{"compound": "CdAs2", "space_group": "I4_122", "system": "Ni_{As} center, 1/16 substitution", "experiment": "undoped CdAs2 (tetragonal, I4122): band gap = 1.0 eV", "method": "HSE", "calculated largest gap near EF [eV]": 0.452, "calculated energy gap between occupied and unoccupied states [eV]": 0.000}
{"compound": "Al4P2AsSb", "space_group": "Amm2", "system": "Sb_{P}^0 center, 48 atoms per supercell", "method": "HLE17", "calculated largest gap near EF [eV]": 1.536, "calculated energy gap between occupied and unoccupied states [eV]": 1.536}
{"compound": "Bi2Sb4Se3Te6", "space_group": "P1", "method": "HSE06+D3(BJ)", "calculated largest gap near EF [eV]": 0.465, "calculated energy gap between occupied and unoccupied states [eV]": 0.465}
{"compound": "ZrBr2I2", "space_group": "C2/c", "system": "V_{Zr}^0 center, 30 atoms per supercell", "method": "M11", "remark": "doubtful", "calculated largest gap near EF [eV]": 5.705}
{"compound": "NaAgO", "space_group": "Cmme", "system": "Co substituting for Ag, 1 in 8", "method": "HSE", "calculated largest gap near EF [eV]": 1.595, "calculated energy gap between occupied and unoccupied states [eV]": 1.595, "net spin magnetisation per cell [μB]": 2, "highest spin moment of any atom [μB]": 2.018}
{"compound": "MgHg3Se2Te2", "space_group": "Pmm2", "system": "Al_{Hg} center (next to 2 Se and 2 Te), 1/12 substitution", "method": "HSE", "calculated largest gap near EF [eV]": 0.475, "calculated energy gap between occupied and unoccupied states [eV]": 0.000}
{"compound": "zinc-blende BeS", "space_group": "F-43m", "system": "Co_{Be} center, 1/27 substitution", "experiment": "undoped BeS (F-43m): band gap = 5.5 eV", "method": "DSH", "remark": "doubtful: the step to a band edge, which was taken from another method's bands, may not hold here", "calculated largest gap near EF [eV]": 4.925, "calculated energy gap between occupied and unoccupied states [eV]": 4.925}
{"compound": "SnSb2Te4", "space_group": "R-3m", "system": "Co_{Sn} center, 1/4 substitution", "method": "HSE", "remark": "doubtful: the moment doesn't fit the electron count, so bands are partly filled on this k-mesh", "calculated largest gap near EF [eV]": 0.556, "calculated energy gap between occupied and unoccupied states [eV]": 0.000, "net spin magnetisation per cell [μB]": 2.001, "highest spin moment of any atom [μB]": 1.866}
{"compound": "Hf3N2O3", "space_group": "Cmc2_1", "method": "LDA", "calculated largest gap near EF [eV]": 3.146, "calculated energy gap between occupied and unoccupied states [eV]": 3.146}
{"compound": "orthorhombic Cl2F2PdRb2", "space_group": "Pmm2", "system": "potassium-for-rubidium substitution (site 2 of 2), site fraction 1/8", "method": "DD-r2SCANH", "remark": "doubtful", "calculated largest gap near EF [eV]": 5.974}
{"compound": "ordered In0.5Al0.5P", "space_group": "Cm", "system": "As_{P} center (site 1 of 6), 1/18 substitution", "experiment": "In0.5Al0.5P (alloy, F-43m): smallest direct gap = 2.69 eV (film, 5 K)", "method": "evGW0@r2SCAN", "calculated largest gap near EF [eV]": 2.142, "calculated energy gap between occupied and unoccupied states [eV]": 2.142}
{"compound": "thortveitite-type In2Si2O7", "method": "HSE", "calculated largest gap near EF [eV]": 4.739, "calculated energy gap between occupied and unoccupied states [eV]": 4.739}
{"compound": "ordered CdS0.4Se0.6", "space_group": "I-4m2", "method": "r²SCAN", "calculated largest gap near EF [eV]": 1.175, "calculated energy gap between occupied and unoccupied states [eV]": 1.175}
{"compound": "Ca3SiO", "space_group": "Imma", "experiment": "band gap = 0.87 eV (powder, diffuse reflectance)", "method": "HSE", "calculated largest gap near EF [eV]": 0.587, "calculated energy gap between occupied and unoccupied states [eV]": 0.587}
{"compound": "wolframite-type ScTaO4", "space_group": "P2/c", "system": "Gd substituting for Sc, 1 in 4", "method": "DD-r2SCANH", "calculated largest gap near EF [eV]": 6.536, "calculated energy gap between occupied and unoccupied states [eV]": 6.536, "net spin magnetisation per cell [μB]": 7, "highest spin moment of any atom [μB]": 6.797}
{"compound": "BiTaO4", "space_group": "P-1", "system": "Sb_{Bi} center (site 2 of 2), 1/4 substitution", "experiment": "undoped BiTaO4 (P-1): band gap = 3.06 eV (powder, UV-vis diffuse reflectance)", "method": "r2SCANh", "calculated largest gap near EF [eV]": 4.023, "calculated energy gap between occupied and unoccupied states [eV]": 4.023}
{"compound": "Ba3Hf2O7", "space_group": "I4/mmm", "system": "Y substituting for Ba (9-fold site), 1 in 6", "method": "GGA-PBEsol", "calculated largest gap near EF [eV]": 3.671, "calculated energy gap between occupied and unoccupied states [eV]": 0.000}
{"compound": "ordered Cs0.5K0.5O", "space_group": "C2/c", "system": "V_{Cs}^0 center, 32 atoms per supercell", "method": "DSH", "remark": "doubtful: the cell's symmetry or starting geometry may have kept it from a lower structure", "calculated largest gap near EF [eV]": 3.031, "calculated energy gap between occupied and unoccupied states [eV]": 1.100, "highest spin moment of any atom [μB]": 0.254}
{"compound": "BSi2P", "space_group": "I-42d", "method": "TPSSh", "calculated largest gap near EF [eV]": 0.868, "calculated energy gap between occupied and unoccupied states [eV]": 0.868}
{"compound": "CsCaMnCl6", "space_group": "C2", "system": "Cs_{i}^0 center, 27 atoms per supercell", "method": "HISS", "calculated largest gap near EF [eV]": 2.535, "calculated energy gap between occupied and unoccupied states [eV]": 1.744, "net spin magnetisation per cell [μB]": 13, "highest spin moment of any atom [μB]": 4.650}
{"compound": "ScAgSn2Se4", "space_group": "P2/m", "system": "Mn_{Ag} center, 1/4 substitution", "method": "r²SCAN", "remark": "doubtful: the moment doesn't fit the electron count, so bands are partly filled on this k-mesh", "calculated largest gap near EF [eV]": 0.469, "calculated energy gap between occupied and unoccupied states [eV]": 0.000}
{"compound": "ordered GaSe0.375S0.625", "space_group": "P1", "method": "PBEsol+D3", "calculated largest gap near EF [eV]": 1.305, "calculated energy gap between occupied and unoccupied states [eV]": 1.305}
{"compound": "M-YTaO4", "system": "Te_{Ta} center, 1/4 substitution", "experiment": "undoped YTaO4 (C2/c): optical gap = 5.0 eV (single crystal, absorption edge from Tauc plots of polarized transmittance)", "method": "HSE", "remark": "doubtful", "calculated largest gap near EF [eV]": 2.263}
{"compound": "LiLaPtSn", "space_group": "F-43m", "method": "r²SCAN", "calculated largest gap near EF [eV]": 0.739, "calculated energy gap between occupied and unoccupied states [eV]": 0.739}
{"compound": "ScAlO3 perovskite", "space_group": "Pnma", "system": "Pb substituting for Sc, 1 in 8", "method": "mTASK", "calculated largest gap near EF [eV]": 3.254, "calculated energy gap between occupied and unoccupied states [eV]": 0.594}
{"compound": "K2CdPbO4", "space_group": "P2/m", "system": "Xe_{i}^0 center, 32 atoms per supercell", "method": "B3LYP", "calculated largest gap near EF [eV]": 2.676, "calculated energy gap between occupied and unoccupied states [eV]": 2.676}
{"compound": "GaAlPAs", "space_group": "Pmm2", "system": "Hg_{Al} center, 1/8 substitution", "method": "mTASK", "calculated largest gap near EF [eV]": 1.987, "calculated energy gap between occupied and unoccupied states [eV]": 0.000}
{"compound": "InYAl2N4", "space_group": "P3m1", "system": "Y_{In}^0 center, (0001) biaxial strain ε = +3% (indexed on the ordered crystal's axes), 32 atoms per cell", "method": "r2SCANh", "calculated largest gap near EF [eV]": 2.653, "calculated energy gap between occupied and unoccupied states [eV]": 2.653}
{"compound": "ZnSnF6", "space_group": "R-3", "system": "In_{Sn} center, 1/4 substitution", "method": "optB88-vdW", "calculated largest gap near EF [eV]": 3.818, "calculated energy gap between occupied and unoccupied states [eV]": 0.000}
{"compound": "LaCoH6", "space_group": "R-3m", "system": "Nd substituting for La, 1 in 4", "method": "HSE", "calculated largest gap near EF [eV]": 3.052, "calculated energy gap between occupied and unoccupied states [eV]": 3.052, "net spin magnetisation per cell [μB]": 3, "highest spin moment of any atom [μB]": 2.924}
{"compound": "In2Ga3AlN6", "space_group": "R3", "method": "r²SCAN", "calculated largest gap near EF [eV]": 1.641, "calculated energy gap between occupied and unoccupied states [eV]": 1.641}
{"compound": "ordered PbSe0.4Te0.6", "space_group": "Immm", "system": "S_{Se} center, 1/6 substitution", "method": "HSE", "calculated largest gap near EF [eV]": 0.904, "calculated energy gap between occupied and unoccupied states [eV]": 0.904}